Computed values

We ran r²SCAN+rVV10 on Ta2SiTe4 in P21/c, no. 14 and found that its heat of formation is -0.45 eV/atom.
When La3AlCrS7 (lanthanum aluminum chromium sulfide) in P63, no. 173 is calculated with r²SCAN with independent particles and HSE06's gap, where absorption reaches 1 per μm (remark: by direct transitions alone, 0.02 eV above the indirect gap), the threshold energy hν for an absorption coefficient of 1 per micron is 1.72 eV.
When ordered Mg0.5Zn0.5O in P4/nmm, no. 129 is calculated with G0W0 with spin-orbit coupling, the calculated band gap is 4.46 eV. Measurements on Mg0.5Zn0.5O (alloy) find a band gap of 4.5 eV (film, metastable solid solution).
We ran r²SCAN on calcite-type ScBO3 in R-3c, no. 167 (temperature: 300) and found that its maximum directional lattice thermal conductivity at 300 K from the Boltzmann transport equation with r2SCAN is 18.31 W/m-K, its isotropic average of the lattice thermal conductivity tensor at 300 K without isotopic disorder (phonon Boltzmann equation, r2SCAN meta-GGA) is 18.11 W/m-K, its 4-phonon to total scattering rate ratio for heat-carrying modes (phonon BTE, r2SCAN, 300 K) is 4.8 %, its phonon mean free path at 50% cumulative lattice thermal conductivity at 300 K (BTE, r2SCAN) is 33.0 nm, its κ_ph,a (300 K, r2SCAN BTE) is 18.31 W/m-K and its κ_ph(300 K) parallel to b from the Peierls–Boltzmann equation at the r²SCAN level is 18.31 W/m-K. Experimentally, it has a thermal conductivity of 23 W/(m K) (along c, 300 K, absolute steady-state longitudinal heat flow).
When the (11-20) face of Ta9WGa6C2 (tantalum tungsten gallium carbide) in P312, no. 149 is calculated with r²SCAN, the E_vac − E_F is 4.70 eV.
When Cu3Sc2GaO6 in P63/mcm is calculated with r²SCAN+U, the G is 50 GPa and the modulus of elasticity is 135 GPa.
We ran r²SCAN+rVV10 on the (01-11) surface of (SF3)(BF4) in P31 (remark: perhaps lowered by a distortion) and found that its surface energy σ is 0.30 J/m^2.
We ran r²SCAN on the Ba-Cu-Zn compound BaCu2Zn9 in I41/amd, no. 141 and found that its net magnetic moment μ is 0.00 μB/atom.
We ran HSE06 with spin-orbit coupling on Bi(OH)Te·2H2O in Cm, no. 8 and found that its HSE06 single-axis weight of the spin polarisation at the bottom of the conduction band is 53 %, its HSE06 spin-splitting energy ΔE at the CBM is 0.000 meV, its HSE06 band-gap energy (SOC included) is 1.15 eV, its HSE06 VB-edge uniaxial spin fraction is 96 %, its VBM spin splitting (HSE06) is 0.000 meV and its linear spin-splitting coefficient at the valence band maximum (HSE06) is 0.05 eV Å.
When NaPO3 in P21/c, no. 14 is calculated with r²SCAN, the G is 17 GPa and the modulus of elasticity is 43 GPa.
When Pd3Te2 (palladium telluride) in Cmcm, no. 63 is calculated with r²SCAN, the calculated band gap is 0.00 eV.
When Y5Pt4AuSnSb4 in I-4 is calculated with r²SCAN, the K_0 is 101 GPa.
When the (10-10) surface of InPb2Bi in P-6m2 is calculated with r²SCAN+rVV10, the surface energy σ is 0.47 J/m^2.
When HgGa2Si2Se2 in R-3m, no. 166 is calculated with r²SCAN+rVV10, the heat of formation is -0.35 eV/atom.
We ran HSEsol on NaMgBSe3 in Pnma (remark: without LO-TO splitting) and found that its maximum zone-center phonon frequency (no LO-TO splitting) is 793 cm^-1.
When NaLaRh2O6 in Pmn21 is calculated with r²SCAN, the atomic volume is 11.6 Å3/atom.
We ran r²SCAN on the (100) surface of MgAs4 in P21/c and found that its surface energy σ is 0.52 J/m^2.
We ran r²SCAN+rVV10 on Pd5Zn5Sb in P3m1 and found that its density is 9.71 g/cc, its energy relative to competing phases is 33 meV atom⁻¹, its cohesive energy of the solid is 3.55 eV/atom and its electronic density of states at the Fermi level N(E_F) is 0.30 per eV per atom.
When NaMo3Te3 (sodium molybdenum telluride) in P63/m, no. 176 is calculated with r²SCAN, the atomic volume is 25.1 Å3/atom.
When BS in P63/mmc is calculated with optB86b-vdW, the net magnetic moment μ is 0.00 μB/atom.
We ran DD-r²SCANH on Sc2O2S in P63/mmc, no. 194 and found that its calculated band gap is 3.58 eV.
When ordered Mg0.125Zn0.875O in P3m1, no. 156 is calculated with HSE06, the calculated band gap is 2.80 eV.
We ran r²SCAN+U on KMnVO4 (potassium manganese vanadium oxide) in R-3, no. 148 and found that its net magnetic moment μ is 0.00 μB/atom.
When the (10-10) face of CrTaN2 (chromium tantalum nitride) in P63/mmc, no. 194 is calculated with PBEsol, the E_vac − E_F is 4.73 eV.
We ran a fit to the RPA's screening (on r²SCAN's bands) on Na6Be3(BO3)4 in R3c, no. 161 and found that its screening wave vector is 1.34 Å⁻¹.
We ran phonons alone in r²SCAN, at 300 K on ScZrPd6 in Fm-3m (spin-orbit: if heavy) and found that its resistivity due to phonon scattering at 300 K, calculated with the r2SCAN functional and any correction for spin-orbit interaction is 5.58 uOhm cm and its electronic mean free path ℓ at T = 300 K from r²SCAN, with any spin–orbit coupling correction included is 45.2 nm.
We ran DD-r²SCANH with spin-orbit coupling on NaSbO2 in Cc, no. 9 and found that its calculated band gap is 3.59 eV.
When SrGe2O5 in C2/c, no. 15 is calculated with r²SCAN, the density is 5.40 g/cc, the energy relative to competing phases is 11 meV atom⁻¹ and the cohesive energy of the solid is 5.22 eV/atom.
We ran r²SCAN+U on Na3CaFe2(PO4)3 in C2/c, no. 15 and found that its density is 3.46 g/cc and its energy relative to competing phases is 19 meV atom⁻¹.
We ran MPB, on r²SCAN with the gap of HSE06 on Mg2AlTaO6 (magnesium aluminum tantalum oxide) in R3, no. 146 and found that its shortest wavelength with anomalous dispersion in a waveguide is 589 nm.
We ran r²SCAN on MgWMoN4 (magnesium tungsten molybdenum nitride) in R3m, no. 160 and found that its heat of formation is -0.78 eV/atom.
When RbHfF5 (rubidium hafnium fluoride) in P-1, no. 2 is calculated with PBE0, the calculated smallest direct gap is 9.66 eV, the density is 5.81 g/cc and the energy relative to competing phases is -14 meV atom⁻¹.